Calculated properties

crystal & symmetry & system & theory & energy of formation [eV/atom] & measured \\
\hline
cubic perovskite RbPbF3 & Pm-3m & - & r²SCAN & -2.65 & - \\
tetragonal CoLaGe & P4/nmm & - & r²SCAN & -0.60 & - \\
hexagonal KI & P6$_3$/mmc & - & PBE & -1.46 & KI (Fm-3m): formation enthalpy = -327.9 kJ/mol, or -1.699 eV/atom (compiled standard enthalpy) \\
monoclinic V$_3$CrLi$_2$O$_8$ & C2/m & - & r²SCAN+U & -2.46 & - \\
tetragonal Ga$_2$Cd$_2$Sm & I4/mmm & - & r²SCAN & -0.47 & - \\
orthorhombic VFe$_2$AgO$_6$ & Fdd2 & - & PBE & -1.48 & - \\
orthorhombic MnBaO$_2$ & Cmcm & - & r²SCAN+rVV10 & -2.46 & - \\
cubic PdErSb & F$\bar{4}$3m & - & r²SCAN+rVV10 & -1.24 & - \\
NaCl-type LiI & - & spin polarisation off & r²SCAN+rVV10 & -1.36 & LiI (cubic, Fm-3m): formation enthalpy = -271 kJ/mol \\
Chevrel phase Mo$_6$InS$_8$ & - & - & r²SCAN & -0.78 & - \\
trigonal Be$_2$ZrH$_2$ & P$\bar{3}$m1 & - & PBE & -0.29 & - \\
Fe5O6Cl3 & P-3m1 & - & r²SCAN & -1.36 & - \\
NaMn2SbTe & I41md & - & r²SCAN & -0.56 & - \\
triclinic Fe$_4$Cl$_{13}$ & P$\bar{1}$ & - & r²SCAN+rVV10 & -1.03 & - \\
monoclinic ReO$_2$ & - & - & r²SCAN & -1.55 & formation enthalpy = -432.6 kJ/mol (monoclinic, 298 K) \\
CuCo2O4 & I41/amd & - & r²SCAN+U & -1.10 & - \\